Calculated properties

We ran MACE-MPA-0 (machine-learned potential) on Sc2FeBiO6 (R3) and found that its elastic constant C44 is 55.56 GPa, its Poisson's ratio (Hill average) is 0.335, its longitudinal speed of sound in a polycrystal is 6.287 km/s, its transverse speed of sound in a polycrystal is 3.131 km/s and its elastic Debye temperature is 447.2 K.
As measured, unstrained Cs2RbBiF6 (Fm-3m) has a volume of 22.96 Å³/atom (diffraction). We ran DFT-r2SCAN on Cs2RbBiF6 (Fm-3m) (biaxial ε_∥ = +1.6%, (001) plane) and found that its volume is 24.2 Å³ per atom.
We ran PET-OMAD-S (machine-learned potential) on Hg4SSe3 (P3m1) (+1.2% biaxial strain in the (0001) plane) and found that its energy relative to the unstrained cell is 2.107 meV/atom and its mean in-plane stress, positive in tension is 0.977 GPa.
We ran SevenNet-l3i5 (machine-learned potential) on cadmium metastannate (C2/m) and found that its volume is 14.3 Å³ per atom.
When ScGaO3 (Pm-3m) is calculated with SevenNet-0 (machine-learned potential), the volume is 13.6 Å³ per atom.
When Cs2Ga2SO3 (R-3m) is calculated with PW91, the volume is 22.9 Å³ per atom.
We ran DFT-PBEsol on Zn3InAlO6 (R3m) (+2% uniaxial strain along [0001], other dimensions held) and found that its calculated band gap is 1.22 eV.
We ran SCAN on a 2D slab of indium(II) selenide and found that its ionization potential is 6.20 eV.